Calculated properties

rutile-type NiF₂, +1.6% biaxial strain parallel to (001); DFT-r2SCAN; volume per atom: 11.2 Å^3/atom [experiment: unstrained NiF2 (P42/mnm): volume = 11.12 Å³/atom (diffraction)]
GeSe, sheet, +3% biaxial strain in its plane; DFT-HSE06; calculated electronic band gap: 1.60 eV
BiNbO4 [Pnna]; DFT-PBEsol; volume per atom: 13.8 Å^3/atom [experiment: volume = 13.83 Å³/atom (diffraction)]
α-BeSO₄; DFT-PBEsol; volume per atom: 11.9 Å^3/atom [experiment: volume = 11.59 Å³/atom (diffraction)]
Ni3CuIn2 [P-6m2]; DFT-r2SCAN; DOS within ~0.2 eV of EF: 0.501 states/eV per atom
rhombohedral TiSn₃S₈ [R3̄m]; DFT-r2SCAN (remark: doubtful: it includes the strain energy of another functional's geometry); E_form: -0.71 eV per atom
MoWS4 [P21/c], at 5 GPa; DFT-PBEsol (remark: doubtful); volume per atom: 16.2 Å^3/atom
trigonal MgMn₂Te₃ [P3̄m1]; DFT-PBEsol (remark: doubtful: it includes the strain energy of another functional's geometry); E_form: -0.24 eV per atom